{"formula": "tetragonal RuPt", "sg": "P4/mmm", "xc": "LDA", "remark": "without LO-TO splitting", "top zone-centre optical mode [1/cm]": 217}
{"formula": "monoclinic CaAlSnGe2", "sg": "Cm", "xc": "PET-MAD-S 1.6 (machine-learned potential)", "remark": "doubtful: the cell and its end members may not have kept one structure", "mixing energy relative to CaAl2Ge2 and CaSn2Ge2 in the P-3m1 structure [meV/atom]": 80.14}
{"formula": "ZnCuGaAl", "sg": "Cmme", "xc": "HSE12s+SOC", "average DOS within approximately ±0.2 eV of the Fermi level [states/eV per atom]": 0.253}
{"formula": "rhombohedral BaAuZnIn", "sg": "R3m", "xc": "r2SCAN", "product of resistivity and electron mean free path in the ab plane [10⁻¹⁶ Ω m²]": 14.95, "product of resistivity and electron mean free path along the c direction [10⁻¹⁶ Ω m²]": 23.55}
{"formula": "tetragonal HfCo2Ag", "sg": "P4/mmm", "xc": "r2SCAN", "E_form [eV/atom]": 0.06}
{"formula": "cubic magnesium telluride", "sg": "F-43m", "xc": "DSH", "calculated minimum direct band gap [eV]": 3.711, "measured": "band gap = 3.6 eV"}
{"formula": "cubic Cu3AsSe4", "sg": "P-43m", "case": "at 0.5 GPa", "xc": "r2SCAN", "average DOS within approximately ±0.2 eV of the Fermi level [states/eV per atom]": 0.360}
{"formula": "orthorhombic Cd2Sn2SSe2Te", "sg": "Pmm2", "xc": "LDA", "frequency of the lowest Γ-point optical mode (negative values denote imaginary frequencies) [1/cm]": -37.67}
{"formula": "monoclinic bismuth trioxide", "case": "-0.8% isotropic strain within the (001) plane", "xc": "PBEsol", "E_strain [meV/atom]": 0.861, "mean in-plane stress σ∥ (positive = tensile) [GPa]": -1.082}
{"formula": "cubic RhTi3", "sg": "Pm-3m", "xc": "LDA", "mean atomic volume [Å³ per atom]": 15.0}
{"formula": "K2GaYO4", "sg": "P2/m", "xc": "PBEsol", "electron effective mass [m₀]": 0.33}
{"formula": "cubic LaZr3N4", "sg": "Pm-3m", "xc": "N12-SX", "average DOS within approximately ±0.2 eV of the Fermi level [states/eV per atom]": 0.243}
{"formula": "cubic Ca2AlTaO6", "sg": "Fm-3m", "xc": "r2SCAN", "electron effective mass [m₀]": 0.79}
{"formula": "monoclinic Ga2S3", "sg": "Cc", "case": "-1.5% uniaxial strain along [010]", "xc": "r2SCAN", "mean atomic volume [Å³ per atom]": 21.8, "measured": "unstrained Ga2S3 (Cc): volume = 21.34 Å³/atom (294 K, diffraction)"}
{"formula": "tetragonal SrCo2CuO4", "sg": "P4/mmm", "xc": "SevenNet-l3i5 (machine-learned potential)", "shear modulus (VRH average) [GPa]": 24.74, "E_Hill [GPa]": 66.72, "second-order elastic constant C11 [GPa]": 229.4, "second-order elastic constant C12 [GPa]": 106.7, "second-order elastic constant C13 [GPa]": 13.23, "second-order elastic constant C33 [GPa]": 75.74}
{"formula": "orthorhombic Rb2TlPO4", "sg": "Imm2", "xc": "PBEsol", "frequency of the lowest Γ-point optical mode (negative values denote imaginary frequencies) [1/cm]": 27.38, "average ε∞": 3.256, "n∞ (orientational average)": 1.804}
{"formula": "KNa2Hg3SbP", "sg": "R3m", "case": "on the lattice of KNa2Au3SbP", "xc": "r2SCAN", "average DOS within approximately ±0.2 eV of the Fermi level [states/eV per atom]": 0.601}
{"formula": "cinnabar-type HgSe", "sg": "P3221", "case": "+3% biaxial strain in the (11-20) plane", "xc": "r2SCAN+D3(BJ)", "remark": "without LO-TO splitting", "top zone-centre optical mode [1/cm]": 226, "measured": "unstrained HgSe (F-43m): highest zone-centre phonon = 132 cm⁻¹ (far-infrared reflectivity)"}
{"formula": "SAt", "sg": "P-1", "case": "on the lattice of SeAt", "xc": "r2SCAN+D3(BJ)", "remark": "without LO-TO splitting", "top zone-centre optical mode [1/cm]": 444}
{"formula": "trigonal Sn3SeS5", "sg": "P3m1", "case": "+1.5% isotropic strain within the (0001) plane", "xc": "HSE06+D3(BJ)", "frequency of the lowest Γ-point optical mode (negative values denote imaginary frequencies) [1/cm]": 27.21}
{"formula": "enargite-type copper(I) tetrathiophosphate", "xc": "B3PW91", "calculated Eg [eV]": 2.64}
{"formula": "rhombohedral Sn2Si7C", "sg": "R3m", "case": "+1.5% (0001) biaxial strain, out-of-plane dimension fixed", "xc": "r2SCAN+SOC", "average DOS within approximately ±0.2 eV of the Fermi level [states/eV per atom]": 0.061}
{"formula": "tetragonal ordered Mg0.5Zn0.5Pt", "sg": "P4/mmm", "xc": "PBEsol", "average DOS within approximately ±0.2 eV of the Fermi level [states/eV per atom]": 0.241, "shear modulus (VRH average) [GPa]": 71.29, "E_Hill [GPa]": 187.4, "second-order elastic constant C11 [GPa]": 247.8, "second-order elastic constant C12 [GPa]": 132.5, "second-order elastic constant C13 [GPa]": 139.2}
{"formula": "orthorhombic YRhAuCu", "sg": "Pmmm", "xc": "r2SCAN", "mean atomic volume [Å³ per atom]": 16.9}
{"formula": "WPtNi2", "sg": "I-4m2", "xc": "PET-OMat-S (machine-learned potential)", "frequency of the lowest Γ-point optical mode (negative values denote imaginary frequencies) [1/cm]": 129.6}
{"formula": "rhombohedral Nb2V3Al", "sg": "R-3m", "xc": "HSE06", "average DOS within approximately ±0.2 eV of the Fermi level [states/eV per atom]": 0.778}
{"formula": "rhombohedral Ni2PtSe6", "sg": "R-3", "xc": "LDA (VWN)+SOC", "average DOS within approximately ±0.4 eV of the Fermi level [states/eV per atom]": 0.450}
{"formula": "cubic Zr2RuPd", "sg": "Fm-3m", "xc": "WC", "remark": "without LO-TO splitting", "top zone-centre optical mode [1/cm]": 193}
{"formula": "tetragonal Fr2AsCl5", "sg": "I4mm", "case": "-0.75% isotropic strain within the (001) plane", "xc": "r2SCAN", "remark": "without LO-TO splitting", "top zone-centre optical mode [1/cm]": 364}
{"formula": "monoclinic MgZn2AsClI2", "sg": "Pm", "xc": "r2SCAN", "average ε∞": 4.703, "n∞ (orientational average)": 2.169}
{"formula": "tetragonal Sr2P", "sg": "I41/amd", "xc": "GAM", "average DOS within approximately ±0.2 eV of the Fermi level [states/eV per atom]": 0.902}
{"formula": "monoclinic Zn2Ge2P3Sb", "sg": "C2", "xc": "r2SCAN", "directionally averaged hole effective mass (harmonic mean) [m₀]": 0.183}